Calculated properties

## B2 IrAl (Pm-3m, #221)
PBEsol results
incompressibility: 250 GPa

## LiGe3P3 (Pmc21)
SevenNet-l3i5 (machine-learned potential) results
incompressibility: 31 GPa

## MgNi2O3 (P-3m1, #164)
PET-OMat-S (machine-learned potential) results
incompressibility: 173 GPa

## Fe2Co3Ni3 (P-4m2, #115)
EAM (force field) results
incompressibility: 160 GPa

## RbLiAu2 (P4/mmm)
PET-MAD-S 1.6 (machine-learned potential) results
incompressibility: 29 GPa

## In6N5P (Cm, #8)
MACE-MPA-0 (machine-learned potential) results
incompressibility: 97 GPa

## GeSSe (P3m1, #156)
PBE+D3(BJ) results
incompressibility: 39 GPa

## BaCo2SbAsO8 (R3, #146)
MACE-MPA-0 (machine-learned potential) results
incompressibility: 56 GPa

## B1 yttrium monotelluride
PBEsol results
incompressibility: 70 GPa
experimental value: bulk modulus 67 GPa (powder, high-pressure energy-dispersive XRD)

## InBP2 (P3m1, #156)
MACE-MPA-0 (machine-learned potential) results
incompressibility: 70 GPa

## BC8 carbon
r2SCAN results
incompressibility: 400 GPa
experimental value: C (diamond, Fd-3m): bulk modulus 442 GPa

## chromium(II) bromide (C2/m, #12), at 3 GPa
rVV10 results
remark: not the ground state
incompressibility: 40 GPa